At the PET-OMat-S+D3(BJ) (machine-learned potential) level, MgAl₂Se₄ (No. 111) shows a V/N of 25 Å³/atom.
At the GGA-PBEsol level, B2 iron monosilicide shows an elastic constant C44 of 107.5 GPa, a polycrystalline Poisson's ratio ν (Hill average) of 0.294, an isotropic aggregate VP of 7.898 km/s, a shear sound speed (polycrystalline) of 4.263 km/s and a Debye temperature derived from elastic moduli of 653.2 K. Experiment gives FeSi (P213) a Debye temperature of 690 K (from elastic constants, ultrasonic elastic constants).
At the MS-B86bl level, titanium orthosilicate (No. 82) (+1.5% biaxial strain in the (001) plane) shows a V/N of 21 Å³/atom.
At the GGA-PBEsol level, CeSnO₄ (No. 123) (1 + 1 superlattice) shows an E_f of -2.4 eV/atom.
At the HSE level, L12 TiPt3 (Pm-3m) shows an average DOS within approximately ±0.4 eV of the Fermi level of 0.333 states/eV per atom.
At the r²SCAN level, Ti₄InSiC₂ (No. 187) shows a V/N of 14 Å³/atom.
At the r²SCAN level, B11 TiAg (+1.6% uniaxial strain along [110]) shows a strain averaged over the two transverse directions of -0.628 %.
At the r²SCAN level, WMo2 (Cmme) shows an average DOS within approximately ±0.2 eV of the Fermi level of 0.522 states/eV per atom, a polarization-averaged intraband plasma energy of 7.762 eV and a bulk resistivity × MFP, directional mean of 7.332 10⁻¹⁶ Ω m².
At the vdW-DF-cx level, SrPdH₂ (No. 166) (remark: without LO-TO splitting) shows a highest-frequency Γ mode without LO–TO splitting of 1826 cm^-1.
At the SG4 level, MgZnTe₂ (No. 122) (+0.5% biaxial strain in the (110) plane) shows a calculated lowest direct band-gap energy E_dir of 1.755 eV.
According to GGA-PBEsol, Mg₂CdZnSe₄ (No. 8) (-0.8% biaxial strain in the (001) plane) (remark: without LO-TO splitting) has a highest-frequency Γ mode without LO–TO splitting of 299 cm^-1.
According to LDA, CdHgSTe (No. 160) (-2.4% biaxial strain in the (10-10) plane) has a calculated E_gap of 0.0 eV.